[r²SCAN+rVV10] C9H18N2O3S in P21: volume = 7.9 Å^3/atom
[DFT-r2SCAN] Ta3WMo in P-1: volume = 17.0 Å^3/atom
[DFT-r2SCAN] Hf2AgZn in P4mm: volume = 18.8 Å^3/atom
[DFT-r2SCAN] Mo2Cr3Fe in R-3m: volume = 12.9 Å^3/atom
[DFT-r2SCAN] SrAl3 in P63/mmc: volume = 24.3 Å^3/atom
[DFT-r2SCAN] Li4ZrS4 in C2/m: volume = 19.2 Å^3/atom
[r²SCAN+U] Cu3GeO4 in I-42m: volume = 11.8 Å^3/atom
[r²SCAN+rVV10] GdTbO2Br2 in P4mm: volume = 20.2 Å^3/atom
[r²SCAN+U] double perovskite Mn2FeReO6: volume = 10.8 Å^3/atom
[DFT-r2SCAN] SrY3Ag4 in P4/mmm: volume = 24.9 Å^3/atom
[DFT-r2SCAN] FeRhPt4 in P-1: volume = 14.8 Å^3/atom
[r²SCAN+U] GaHfMoO6 in P42nm: volume = 11.2 Å^3/atom
[r²SCAN+U] Tl2FeIrO6 in R-3: volume = 11.8 Å^3/atom
[DFT-r2SCAN] 6R-calcium digermanide: volume = 23.4 Å^3/atom
[DFT-r2SCAN] NiPd4Pt2 in Cmmm: volume = 14.7 Å^3/atom
[r²SCAN+rVV10] ordered RbMg0.5Cd0.5As in P-4m2: volume = 28.4 Å^3/atom
[DFT-r2SCAN] LaNi4As2 in R-3m: volume = 15.2 Å^3/atom
[r²SCAN+rVV10] RbPbCuBr4 in P21/m: volume = 30.3 Å^3/atom
[r²SCAN+rVV10] C7H6N4S in P-1: volume = 10.5 Å^3/atom; vs measured: volume = 11.13 Å³/atom (100 K, diffraction)
[DFT-r2SCAN] Mn4Ga2CN in P-3m1: volume = 11.8 Å^3/atom
[DFT-r2SCAN] K2CdP2O6 in C2/m: volume = 14.3 Å^3/atom
[DFT-r2SCAN] Sr6Si2Bi in Immm: volume = 36.2 Å^3/atom
[r²SCAN+U] SrZnNi(PO4)2 in P-1: volume = 11.8 Å^3/atom
[DFT-r2SCAN] KCaBeF5 in C2/c: volume = 15.2 Å^3/atom